Q: What does r2SCAN give for hexagonal BaBr2 (P-62m) (-1.5% uniaxial strain along [1-100])?
A: The elastic strain energy is 0.766 meV per atom and the uniaxial stress (tension positive) is -0.475 GPa.

Q: What does PBEsol give for Ti3NbPd2 (P4/mmm)?
A: The cell volume per atom is 15.7 Å³/atom.

Q: What does PBEsol give for Mg2PN3 (Cmc21) (-2% biaxial strain in the (100) plane)?
A: The wavenumber of the lowest-lying optical phonon at the Brillouin zone centre (negative if imaginary) is 242.9 cm^-1, the average lattice thermal conductivity at 300 K is 26.36 W/mK and the direction-averaged lattice contribution to the thermal conductivity at 300 K with every element isotopically pure is 27.03 W/mK.

Q: What does PBEsol give for AlCo2Ge2 (P-3m1, trigonal) (remark: without LO-TO splitting)?
A: The maximum zone-center phonon frequency (no LO-TO splitting) is 359 cm^-1.

Q: What does MACE-MPA-0 (machine-learned potential) give for ZnAuY4 (P4/mmm, tetragonal)?
A: The cell volume per atom is 26.9 Å³/atom.

Q: What does SevenNet-0 (machine-learned potential) give for GaAl2YN4 (Pm, monoclinic)?
A: The wavenumber of the lowest-lying optical phonon at the Brillouin zone centre (negative if imaginary) is 120.1 cm^-1.

Q: What does r2SCAN give for GaIn3SeS3 (Pm, monoclinic) (-1% biaxial strain in the (001) plane)?
A: The calculated lowest direct bandgap is 2.036 eV.

Task: estimate the r2SCAN result for Cd2Mg2SeS3 (P1, triclinic).
Answer: average ε_∞ 4.979 and direction-averaged n(0) 2.232

Q: What does HSEsol give for In4N2PAs (I-4, tetragonal) (-1.5% biaxial strain in the (001) plane)?
A: The calculated energy gap is 0.53 eV.

Task: estimate the PET-OMat-S (machine-learned potential) result for Li2Na4PSb (Amm2, orthorhombic).
Answer: Voigt–Reuss–Hill shear modulus 9.75 GPa, VRH-averaged elastic modulus E 25.40 GPa, isotropic Poisson ratio (VRH) 0.303, speed of sound (longitudinal, polycrystalline) 3.952 km/s, transverse sound velocity v_t of the polycrystalline aggregate 2.102 km/s and Debye temperature Θ_D from the average sound velocity 241.3 K

Task: estimate the HSE06 result for VTiZr2As2 (Immm, orthorhombic).
Answer: cell volume per atom 16.9 Å³/atom

Q: What does LDA give for TiWB2 (Amm2)?
A: The near-Fermi-level density of states (DOS, window half-width ≈ 0.2 eV) is 0.221 states/eV per atom and the Fermi velocity averaged over the Fermi surface is 4.523 10⁵ m/s.

Q: What does MACE-MPA-0+D3(BJ) (machine-learned potential) give for Sr4SbBiO (I4mm, tetragonal)?
A: The heat of formation is -1.63 eV atom⁻¹.

Task: estimate the r2SCAN result for t-NbLaO4.
Answer: ρ 5.799 g/cm3, avg. NN distance r_NN 1.974 Å, lattice parameter along the a axis 5.403 Å, cell parameter along the c axis 11.61 Å and average distance from La to its 8 nearest neighbors 2.507 Å
In experiments on NbLaO4 (monoclinic, C2/c), the density is 5.906 g/cm³ (powder, X-ray density, XRD unit cell).

Task: estimate the PBEsol result for AlLaF6 (R-3, rhombohedral).
Answer: avg. NN distance r_NN 1.878 Å and ⟨d⟩ from the Al site to its 6 NNs 1.815 Å

Q: What does PBEsol give for CsRbMg2Sb2 (P4mm)?
A: The heat of formation is -0.59 eV atom⁻¹.

Task: estimate the PBEsol result for ZrNb3Al2C2 (P3m1).
Answer: Voigt–Reuss–Hill shear modulus 114.6 GPa, VRH-averaged elastic modulus E 281.0 GPa, elastic tensor component C11 316.0 GPa, elastic tensor component C12 91.92 GPa, elastic tensor component C13 108.9 GPa and elastic tensor component C33 286.8 GPa

Q: What does PBEsol give for Al2Pd3NiMg2 (I4mm, tetragonal)?
A: The heat of formation is -0.72 eV atom⁻¹.

Task: estimate the PBEsol result for Ba2Cl5 (Ibam, orthorhombic).
Answer: heat of formation -2.23 eV atom⁻¹

Task: estimate the LDA result for GaTeI (P-1, triclinic).
Answer: maximum zone-centre phonon frequency ω_max of the modelled cell 251.7 cm^-1

Task: estimate the MACE-MPA-0 (machine-learned potential) result for Ga6Ca4O13 (I-43m, cubic).
Answer: cell volume per atom 16.4 Å³/atom

Q: What does SevenNet-0 (machine-learned potential) give for Pd4NbTa3 (I4/mmm, tetragonal)?
A: The bulk elastic modulus is 198 GPa.

Task: estimate the PET-OMAD-S+D3(BJ) (machine-learned potential) result for La4Te3SeS3 (C2, monoclinic) (remark: without LO-TO splitting).
Answer: maximum zone-center phonon frequency (no LO-TO splitting) 285 cm^-1

Q: What does PBEsol give for scheelite SrWO4 (I41/a) (+1.5% uniaxial strain along [110], other dimensions held) (remark: without LO-TO splitting)?
A: The maximum zone-center phonon frequency (no LO-TO splitting) is 911 cm^-1.
In experiments on unstrained SrWO4 (I41/a), the highest zone-centre phonon is 921 cm⁻¹ (room-temperature Raman scattering).